Computed values

## monoclinic Nb4 Pb3 S16 Sr3 [C2/m]
PET-OMAD-S (machine-learned potential) results
ΔH_f: -1.01 eV/atom

## monoclinic Mg4 S1 Te3 [Cm]
PBEsol results
electron effective mass: 0.24 m_0

## monoclinic As1 Ga2 P1 [Cm]
PBEsol+D3(BJ) results
calculated minimum direct band gap: 0.737 eV
lab value: GaP0.5As0.5 (alloy, F-43m): smallest direct gap 2.04 eV (polycrystal, 1e+17 carriers per cm³, 300 K, electroreflectance)

## bütschliite K₂CaC₂O₆, -1.5% biaxial strain in the (0001) plane
PBE results
lowest ω_opt(Γ) (< 0 if imaginary): 57.11 1/cm
average ε_∞: 2.525
n_∞ (orientational average): 1.589
Δn (n_e − n_o): -0.171
lab value: unstrained K2CaC2O6 (R-3m): refractive index 1.453 (at 589 nm, along c)

## Mn2ZnCoGe2 [P-6m2]
r²SCAN results
N(E) within ~0.2 eV of E_F: 0.524 states/eV per atom
spin polarization around the Fermi energy: -18.87 %
max. atomic spin moment m_s: 3.348 μ_B

## wurtzite AlN [P63mc]
PET-MAD-S 1.6 (machine-learned potential) results
ΔH_f: -1.65 eV/atom
lab value: formation enthalpy -76.5 kcal/mol (298 K)

## orthorhombic Ba1 F6 Te1 [Fdd2], +2% uniaxial strain along [010]
r²SCAN results
E_strain: 0.891 meV per atom
applied uniaxial stress (σ > 0 for tension): 1.259 GPa

## monoclinic Hf3 Si4 Zr1 [Pm]
PBE results
N(E) within ~0.2 eV of E_F: 0.232 states/eV per atom